First-principles data

- Eu2CdAs2 [Cmc2_1]: PBE+U total magnetic moment per atom 2.80 μ_B/atom
- BaMn2SbBi [P3m1], fixed CaMn2SbBi cell: r²SCAN total magnetic moment per atom 0.00 μ_B/atom
- Li4MnF7 [F-43m]: GGA-PBE total magnetic moment per atom 0.33 μ_B/atom
- Mn2MgF6 [P-3m1]: GGA-PBE (remark: not the ground state) total magnetic moment per atom 1.11 μ_B/atom
- Li4Ni3TeO8 [R-3m]: PBE+U total magnetic moment per atom 0.38 μ_B/atom
- quadruple perovskite calcium copper titanate, under biaxial strain of +1.5% in the (001) plane: GGA-PBE total magnetic moment per atom 0.15 μ_B/atom
- MgMnBr4, 2D sheet: GGA-PBE total magnetic moment per atom 0.83 μ_B/atom
- V2STe2 [P3m1]: GGA-PBE total magnetic moment per atom 0.00 μ_B/atom
- Fe7Ni [Im-3m], [110] axis strained by +3%, remaining dimensions unchanged: GGA-PBE total magnetic moment per atom 2.32 μ_B/atom
- YBi2FeO6 [R3]: PBE0 total magnetic moment per atom 0.50 μ_B/atom
- cubic perovskite BaRuO3 [Pm-3m], +2% uniaxial strain along [111], other dimensions held: revPBE (remark: doubtful) total magnetic moment per atom 0.38 μ_B/atom; vs experiment: unstrained BaRuO3 (3C cubic perovskite, Pm-3m): saturation moment per atom 0.16 μB
- Co (cobalt) [Im-3m]: r²SCAN total magnetic moment per atom 1.91 μ_B/atom; vs experiment: saturation moment per atom 1.41 μB (bcc)
- L12 Fe3Pd: MS2 total magnetic moment per atom 2.18 μ_B/atom
- MnFe2Pt3Ni6 [Pmm2]: GGA-PBE total magnetic moment per atom 1.21 μ_B/atom
- VNbO4 [Cmmm]: GGA-PBEsol total magnetic moment per atom 0.30 μ_B/atom
- CoPtNi2 [C2/m]: LAK total magnetic moment per atom 1.01 μ_B/atom